Simulation summary

Compound; Space group; Case; experiment; Functional; Remark; Result
C4H5N2O3P; P21/c; at 3 GPa; C4H5N2O3P (P21/c) at ambient pressure: volume = 10.90 Å³/atom (293 K, diffraction); rVV10; -; atomic volume 9.0 A^3/atom
Ni3Pd; I4/mmm, #139; ISPIN = 1; -; GGA-PBEsol; -; atomic volume 11.5 A^3/atom
Ba3SiO; Imma, #74; -; Ba3SiO (orthorhombic inverse perovskite, Pnma): band gap = 0.62 eV (ceramic, 300 K, diffuse reflectance); HSE06 hybrid DFT; -; calculated Eg 0.37 eV
LaCoIrAsP; C222, #21; -; -; r2SCAN meta-GGA; -; enthalpy of formation -0.88 eV per atom
Ag2SbGaSe4; Ama2, #40; -; -; MVS; -; electron band mass 0.43 m0
NaTlGeF6; F-43m, #216; -; -; GGA-PBEsol; -; "Voigt–Reuss–Hill shear modulus 15.19 GPa; Hill-averaged Young's modulus 39.98 GPa; second-order elastic constant C11 61.31 GPa; second-order elastic constant C12 23.67 GPa; second-order elastic constant C44 13.16 GPa"
NaLiNb2Te4; P-3m1, #164; -; -; PET-OMat-S (machine-learned potential); -; "Voigt–Reuss–Hill shear modulus 28.12 GPa; Hill-averaged Young's modulus 71.16 GPa; second-order elastic constant C11 101.2 GPa; second-order elastic constant C12 39.52 GPa; second-order elastic constant C13 27.74 GPa; second-order elastic constant C33 72.17 GPa"
SrLi2Au2Al2; R-3m, #166; -; -; GGA-PBEsol; -; "average DOS within approximately ±0.2 eV of the Fermi level 0.444 states/eV per atom; second-order elastic constant C11 113.0 GPa; second-order elastic constant C12 56.59 GPa; second-order elastic constant C13 20.95 GPa; second-order elastic constant C33 33.76 GPa; second-order elastic constant C44 -6.38 GPa"
Li2HgGeS2Se2; Fmm2, #42; +2% equibiaxial strain in (001), other strain components zero; -; WC; -; electron band mass 0.16 m0
PbSnO3; R-3; -; -; MACE-MPA-0 (machine-learned potential); doubtful: it relaxed to a cell whose proportions differ from the given one's by over 8%; bulk elastic modulus 29 GPa
Al8PAs5Sb2; R3m, #160; -; -; WC; -; hole effective mass mh* harmonically averaged over directions 0.277 m0
CaNi2Pd2Al6; Amm2; on the lattice of CaNi2Pd2Ga6; -; GGA-PBEsol; -; calculated Eg 0.00 eV
TeS3O8; C2, #5; -; -; GGA-PBEsol; -; atomic volume 16.8 A^3/atom
Ti2PtSiGe; Immm; -; -; HISS+SOC; doubtful: it includes the strain energy of another functional's geometry; energy relative to the ordered Pmc21 structure -3.738 meV per atom
Lu5Se4S; I4/mmm, #139; -; -; BEEF-vdW; -; average DOS within approximately ±0.2 eV of the Fermi level 0.391 states/eV per atom
ScIrRh2; P4/mmm, #123; -; -; GGA-PBEsol; -; calculated Eg 0.00 eV